Simulation summary

ordered W0.5Mo0.5Te2, nanosheet | PBE | unit-cell edge length a: 3.479 angstrom | unit-cell parameter b: 6.330 angstrom | ⟨dNN⟩: 2.748 angstrom | thickness between the outermost atoms: 4.154 angstrom
Mo3S4Se2, nanosheet | GFN1-xTB (tight binding) (remark: without LO-TO splitting) | ω_max(Γ): 390 cm-1
Sn2ZrHfTe8, nanosheet, under an in-plane biaxial strain of -0.75% | r2SCAN | D(E) averaged from about 0.2 eV below to about 0.2 eV above EF: 0.286 states/eV per atom | E(ε) − E(0): 1.150 meV atom⁻¹ | average in-plane stress (tensile positive): -0.451 N/m
zinc blende ZnSe, ε_biax = +3.6% in the (001) plane, all other strains zero | PBEsol (remark: without LO-TO splitting) | ω_max(Γ): 184 cm-1 [observed: unstrained ZnSe (zincblende, F-43m): highest zone-centre phonon = 207 cm⁻¹ (Raman scattering)]
cubic Ca2OsLiO6 (Fm-3m) | PBE | average volume per atom: 11.5 Å^3/atom
Hf (Ibam) | PBEsol | average volume per atom: 21.8 Å^3/atom [observed: Hf (P63/mmc): volume = 22.35 Å³/atom (diffraction)]
trigonal CSi3 (P3m1) | r2SCAN | D(E) averaged from about 0.2 eV below to about 0.2 eV above EF: 0.147 states/eV per atom
HfSSe, nanosheet | PBEsol | electron effective mass: 0.35 m_0
rhombohedral MoNb2Zr2C5 (R-3m) | PBE | average volume per atom: 11.7 Å^3/atom
monoclinic Ti3ZrSi3Ge (Pm), under biaxial strain of +1.2% in the (001) plane | r2SCAN+rVV10 | D(E) averaged from about 0.2 eV below to about 0.2 eV above EF: 0.275 states/eV per atom
AuInO2 (P63/mmc) | LDA (remark: doubtful) | D(E) averaged from about 0.2 eV below to about 0.2 eV above EF: 0.063 states/eV per atom
cubic GaCo4AuS8 (F-43m), pressurized to 4 GPa | B3LYP | computed minimum direct band gap: 2.540 eV
WPI (P-6m2) | rev-vdW-DF2 | unit-cell edge length a: 3.375 angstrom | cell parameter along the c axis: 12.38 angstrom | theoretical density: 9.289 g/cc | ⟨dNN⟩: 2.631 angstrom
K4PtNi (R-3m), +1% uniaxial strain along [1-100] | PBEsol | E(ε) − E(0): 0.126 meV atom⁻¹ | tension-positive uniaxial stress: 0.137 GPa
trigonal Al2TiHf3C2 (P-3m1), under biaxial strain of -0.75% in the (0001) plane | PET-OMAD-S (machine-learned potential) | average volume per atom: 15.5 Å^3/atom
CdHgSe2 (P3m1) | MACE-MPA-0+D3(BJ) (machine-learned potential) | average volume per atom: 29.3 Å^3/atom
tetragonal tungsten trisulfide (P4/ncc) | LAK | computed minimum direct band gap: 1.179 eV
monoclinic In5PAs2Sb2 (Cm), ε_biax = -3.6% in the (010) plane, all other strains zero | PBEsol (remark: doubtful: the gap is so narrow that the bands may be crossed or inverted) | computed band gap: 0.03 eV
tetragonal PbTiO3 (P4mm), +1% biaxial strain in the (110) plane | PBE (remark: doubtful: it relaxed to a cell whose proportions differ from the given one's by over 8%) | orientationally averaged effective hole mass (harmonic average): 0.585 m_0 | E(ε) − E(0): 1.428 meV atom⁻¹ | ⟨σ∥⟩ (tension positive): 1.579 GPa
monoclinic Al2LuScO6 (P21/c) | SCAN | electron effective mass: 0.52 m_0
Ga2Al3P3As2 (R3m), +1.5% biaxial strain in the (0001) plane | PET-OMat-S (machine-learned potential) | average volume per atom: 22.5 Å^3/atom
monoclinic Al3Cu4Ru3 (Pm) | LDA | D(E) averaged from about 0.2 eV below to about 0.2 eV above EF: 0.491 states/eV per atom
monoclinic ordered Ge0.75Si0.25O2 (Cc) | LDA | heat of formation: -2.24 eV/atom
GaKSSe, nanosheet | LDA | D(E) averaged from about 0.2 eV below to about 0.2 eV above EF: 1.398 states/eV per atom
cubic thallium chloride (Fm-3m), +2.25% strain applied along the [001] axis | PBE | average volume per atom: 35.2 Å^3/atom [observed: unstrained TlCl (Pm-3m): volume = 29.68 Å³/atom (diffraction)]
TbCo4B4 (P42/nmc) | PBE | unit-cell edge length a: 5.008 angstrom | cell parameter along the c axis: 6.985 angstrom [observed: a = 5.038, c = 7.03 Å (298 K)]
BaPbFeBiO6 (F-43m), spins ferromagnetic | HSEsol | maximum site-projected spin moment: 3.298 μ_B
monoclinic AlGaSc2O6 (Cm), lattice parameters set to In2GaAlO6 values | HSEsol | computed minimum direct band gap: 5.108 eV
trigonal Ba3SiSe (P3m1) | PBE (remark: doubtful) | orientationally averaged effective hole mass (harmonic average): 0.687 m_0
orthorhombic Sb2CoAlO6 (Pmm2) | rev-vdW-DF2 | heat of formation: -1.69 eV/atom
TiSi4C5 (P3m1) | PBEsol | orientationally averaged effective hole mass (harmonic average): 0.748 m_0
tetragonal magnesium oxide (P42/mnm), lattice parameters set to ZnO values | PBEsol | computed band gap: 3.38 eV [observed: unstrained MgO (magnesia, Fm-3m): band gap = 7.8 eV]